formula; symmetry; case; functional; remark; result; experiment
chalcopyrite AgInS2; I-42d; point defect Tl_In, substituted fraction x = 1/8; hybrid DFT (HSE06); -; "theoretical max. energy gap near EF 1.270 eV; theoretical electronic gap between occupied and empty levels 1.270 eV"; undoped AgInS2 (chalcopyrite, I-42d): band gap 1.9 eV (298 K, low-temperature form)
Fr2TlRhF6; Fm-3m; point defect Pb_Tl, substituted fraction x = 1/4; DFT (r2SCAN); -; "lattice constant a 9.259 angstrom; ⟨d⟩ from the doped site to its 6 NNs 2.497 angstrom; per-atom volume change ΔV/V0 -1.593 %"; -
Li6AsPS2Se6; Cm; -; hybrid DFT (HSE06); -; CBM effective mass 1.06 m_e; -
hexagonal perovskite Ba5Nb4O15; -; substitutional vanadium on the niobium site (6-fold site), substituted fraction x = 1/4; optB88-vdW; -; substitution energy 1.71 eV; -
Sc3ZnAl2; P4/mmm; point defect Li_Zn, substituted fraction x = 1/4; DFT (PBEsol); -; N(E) within ~0.4 eV of EF 0.617 states/eV per atom; -
dittmarite-type KH2MnPO5; -; -; LDA+U; not the ground state; theoretical energy band gap 3.21 eV; -
ZnAlAsS(11-20) slab; R3m; film thickness 9.8 Å; DFT (PBEsol); -; valence band maximum below the vacuum level 5.56 eV; -
Nb3WS8; Cm; neutral point defect B_i, 36-site supercell, all Δμ = 0 relative to the elemental phases; hybrid DFT (HSE06); doubtful: it includes the strain energy of another functional's geometry; defect formation energy 0.02 eV; -
SrPdCuAsSb; Cmme; point defect Ge_As, substituted fraction x = 1/6; DFT (PBEsol); -; "lattice constant a 6.377 angstrom; cell length b 6.323 angstrom; c 10.15 angstrom; ⟨d⟩ from the doped site to its 4 NNs 2.500 angstrom; per-atom volume change ΔV/V0 -0.129 %"; -
KLaGeSe4; P21; neutral point defect V_Se (site 2 of 4), simulation box of 28 atoms; hybrid DFT (HSE06); -; "theoretical max. energy gap near EF 2.363 eV; theoretical electronic gap between occupied and empty levels 2.363 eV"; -
Zr5RuFe4(110) slab; P4/mmm; film thickness 8.9 Å; DFT (PBEsol); -; γ_surf 2.23 J/m²; -
BaFe2C2; I4/mmm; neutral Ba vacancy, 25-atom cell, from the pure elements; MACE-MPA-0 (machine-learned potential); -; defect formation energy 0.90 eV; -
NbNi3; Pmmn; -; DFT (r2SCAN); -; "lattice constant a 4.215 angstrom; cell length b 5.065 angstrom; c 4.511 angstrom; calculated density 9.276 g cm⁻³; average nearest-neighbor distance ⟨dNN⟩ 2.503 angstrom; closest atom–atom distance 2.492 angstrom"; a = 4.26, b = 5.116, c = 4.565 Å (diffraction, on the paper's own axes)
AgNCO; P21/m; point defect Se_N, substituted fraction x = 1/12; r2SCAN+D3(BJ); -; "lattice constant a 3.332 angstrom; cell length b 6.436 angstrom; c 5.535 angstrom; average nearest-neighbor distance at the doped site 1.738 angstrom; per-atom volume change ΔV/V0 4.542 %"; -
AlOCl; Pca21; isolated sheet, 1L; HSE12s; -; theoretical Eg (direct) 6.035 eV; -
ScZr3Sn2; P-4m2; neutral point defect V_Zr (8-fold site), 24-site supercell, all Δμ = 0 relative to the elemental phases; SevenNet-l3i5 (machine-learned potential); -; defect formation energy 1.00 eV; -
SrPd2ZnGa; I-4m2; neutral Pd vacancy, 25-atom cell; DFT (r2SCAN); -; "mean outward displacement of first-shell atoms from the defect site -0.071 angstrom; largest displacement magnitude among host-lattice atoms 0.275 angstrom"; -
Pt2B; P63/mmc; point defect Br_B, substituted fraction x = 1/8; PET-MAD-S 1.6 (machine-learned potential); -; substitution energy 4.76 eV; -
Ti3Mo2Pt(110) slab; P4/mmm; film thickness 6.7 Å; BEEF-vdW; -; electron work function 4.61 eV; -
cristobalite-type GeO2; P41212; point defect Fe_Ge, substituted fraction x = 1/8; DD-PBE0; -; "theoretical max. energy gap near EF 4.136 eV; theoretical electronic gap between occupied and empty levels 4.136 eV; net spin magnetization integrated over the cell 4 μB; maximum site-projected spin moment 3.385 μB"; undoped GeO2 (rutile, P42/mnm): band gap 4.68 eV (10 K, optical absorption)
PtAgCu2(100) slab; I4/mmm; film thickness 6.0 Å; HSE03; -; theoretical energy band gap 0.00 eV; -
FeSbSe(010) slab; P21/c; film thickness 12.1 Å; r2SCAN+rVV10; doubtful: it includes the strain energy of another functional's geometry; γ_surf 1.23 J/m²; -
ordered Ta0.2Nb0.8W; P4/mmm; neutral point defect Nb_W (site 2 of 3), 40-site supercell, all Δμ = 0 relative to the elemental phases; MACE-MPA-0 (machine-learned potential); -; defect formation energy 0.19 eV; -
Mg9LaGa3; P-1; point defect Ag_Mg (12-fold site), substituted fraction x = 1/18; DFT (r2SCAN); -; N(E) within ~0.4 eV of EF 0.357 states/eV per atom; -
InAl3BAs5; R3m; (11-20) surface, 3.9 Å film; hybrid DFT (HSE06); -; theoretical Eg (direct) 2.286 eV; -
Zr3Ni2Si4; C2/m; neutral Si vacancy (4-fold site), 27-atom cell; rMS-RPBEl; -; N(E) within ~0.4 eV of EF 0.473 states/eV per atom; -
CsCl2; I4/mmm; point defect Sr_Cs, substituted fraction x = 1/10; r2SCAN+D4; doubtful: the cell's symmetry or starting geometry may have kept it from a lower structure; substitution energy -2.60 eV; -
ordered Ta0.75Nb1.25N3; Pm; -; PET-OMAD-S (machine-learned potential); -; bulk modulus K 317 GPa; -
NbCo6Al5; Cmmm; -; SevenNet-l3i5 (machine-learned potential); -; "Hill shear modulus 69.22 GPa; VRH-averaged elastic modulus E 183.5 GPa; Poisson's ratio νH in the Hill approximation 0.325; aggregate compressional wave velocity VP 6.375 km/s; vt (polycrystal) 3.244 km/s; ΘD (elastic) 469.7 K"; -
Eu4Zn7CuGa8; I-42m; -; DFT (PBEsol); not the ground state; volume per atom 18.4 Å³/atom; -
AuCu2Zn(110) slab; Pmmm; film thickness 4.4 Å; r2SCAN+SOC; doubtful; electron work function 4.72 eV; -
RuNi2Cu(11-20) slab; P-6m2; film thickness 7.7 Å; hybrid DFT (HSE06); -; N(E) within ~0.2 eV of EF 0.575 states/eV per atom; -